| Formula | Symmetry | Case | lab value | Functional | Remark | Result |
|---|---|---|---|---|---|---|
| Ti6Ru2ZnCd3 | I4mm | - | - | PBEsol | - | atomic volume 16.2 A^3/atom |
| Hg2Ga2Se3Te | R3m | - | - | rVV10 | without LO-TO splitting | highest phonon wavenumber at q = 0 (without LO–TO splitting) 240 cm^-1 |
| GaVO4 | P2/c | - | - | PBEsol | - | density 5.314 g/cm³; average nearest-neighbor distance ⟨dNN⟩ 1.809 Å; unit-cell edge length a 4.439 Å; b-axis length 5.466 Å; c-axis lattice parameter 4.757 Å; angle β between the conventional lattice vectors a and c 90.47 degrees |
| monoclinic ZrO2 | P21/c | -2.4% uniaxial strain along [010] | unstrained ZrO2 (monoclinic, P21/c): smallest direct gap = 5.3 eV (electron energy loss spectroscopy) | PBEsol0 | - | calculated minimum direct band gap 6.143 eV |